Hg5Se4Te (I-4m2), +1% uniaxial strain along [001] by DFT (PBEsol) → strain-induced change in total energy 0.200 meV/atom, axial stress under uniaxial loading (tensile positive) 0.220 GPa
CuAu-type NaBi, pressure: 1.5 GPa by revPBE → lowest q = 0 optical phonon frequency ν_opt (minus sign if imaginary) 105.5 cm^-1
SnCdO2 (No. 36) by rev-vdW-DF2 → E_form -1.25 eV/atom
ZrNbSi4 (No. 22) by DFT (PBE) → mean atomic volume 15.6 Å³ per atom
Fe (iron) (No. 225) by DFT (PBEsol) (remark: doubtful) → mean atomic volume 9.8 Å³ per atom [lab value: Fe (Im-3m): volume = 11.77 Å³/atom (300 K, diffraction)]
chalcopyrite zinc tin antimonide, (001)-plane biaxial strain: -1.2% by DFT (PBEsol) → strain-induced change in total energy 2.043 meV/atom, average of the two in-plane principal stresses (tension taken as positive) -0.867 GPa
spinel zinc aluminum selenide by PET-OMat-S (machine-learned potential) → E_form -0.80 eV/atom
Cu2CoMnO4 (No. 119), (001)-plane biaxial strain: +1% by MACE-MPA-0 (machine-learned potential) (remark: doubtful: it relaxed to a cell whose proportions differ from the given one's by over 8%) → strain-induced change in total energy 1.629 meV/atom, average of the two in-plane principal stresses (tension taken as positive) 2.530 GPa
TaVN2 (No. 25) by DFT (PBE) → mean atomic volume 9.9 Å³ per atom
tetragonal BTO, -1.2% strain applied along the [110] axis by GW (G0W0 from PBE) → calculated bandgap energy 3.34 eV [lab value: unstrained BaTiO3 (tetragonal, P4mm): band gap = 3.2 eV (approximate)]
Na2CaSnO4 (No. 12) by DFT (PBEsol) → a 11.13 Å, length of lattice vector b 3.257 Å, c-axis lattice parameter 5.725 Å, ρ 4.370 g cm⁻³, average nearest-neighbor distance 2.197 Å, angle β between the conventional lattice vectors a and c 100.3 deg
InGaAl3N5 (No. 160) by PW91 → harmonic mean of the directional hole effective masses 0.676 m_e